Simulation summary

1. hexagonal Ga2Mn3Lu3Si (space group #174), biaxial ε_∥ = -2%, (0001) plane: PET-OMat-S (machine-learned potential) mean atomic volume 18.0 Å^3/atom [experiment: unstrained Ga2Mn3Lu3Si (P-62m): volume = 18.78 Å³/atom (diffraction)]
2. trigonal NiMnPI (space group #156): PET-OMat-S (machine-learned potential) mean atomic volume 18.6 Å^3/atom
3. B2 CoGa (space group Pm-3m): PW91 mean atomic volume 12.0 Å^3/atom [experiment: volume = 11.92 Å³/atom (diffraction)]
4. alpha-Ti (space group #194): r²SCAN mean atomic volume 17.3 Å^3/atom [experiment: volume = 17.64 Å³/atom (diffraction)]
5. MnFe7N2 (space group P4/mmm): GGA-PBE mean atomic volume 11.0 Å^3/atom
6. AlSi2O6 (space group C222), -1% biaxial strain in the (001) plane: MACE-MPA-0 (machine-learned potential) mean atomic volume 15.2 Å^3/atom
7. In3GaSb4 (space group Cm): GGA-PBEsol mean atomic volume 33.1 Å^3/atom
8. PtPd3Si4 (space group Pm): r²SCAN mean atomic volume 14.9 Å^3/atom
9. BaFCl (space group F-43m), at 4 GPa: PBE+D3 mean atomic volume 25.1 Å^3/atom [experiment: BaFCl (P4/nmm) at ambient pressure: volume = 23.56 Å³/atom (diffraction)]
10. trigonal Ga3PAs2 (space group #156): GGA-PBEsol mean atomic volume 21.8 Å^3/atom
11. cubic SnSrO3 (space group #221), P = 5 GPa: MACE-MPA-0 (machine-learned potential) mean atomic volume 13.4 Å^3/atom [experiment: SnSrO3 (Pnma) at ambient pressure: volume = 13.13 Å³/atom (diffraction)]
12. tetragonal Ru2MoTi (space group #123): PET-OMat-S (machine-learned potential) mean atomic volume 14.7 Å^3/atom
13. Ba4Se3O (space group Pm-3m): GGA-PBEsol mean atomic volume 32.7 Å^3/atom
14. trigonal TaSiC2 (space group #156): GGA-PBEsol mean atomic volume 12.2 Å^3/atom
15. cubic Laves phase Ni2Hf: GGA-PBEsol mean atomic volume 13.2 Å^3/atom [experiment: volume = 13.72 Å³/atom (diffraction)]
16. trigonal Re2W2S3Se5 (space group #156): vdW-DF-cx mean atomic volume 19.2 Å^3/atom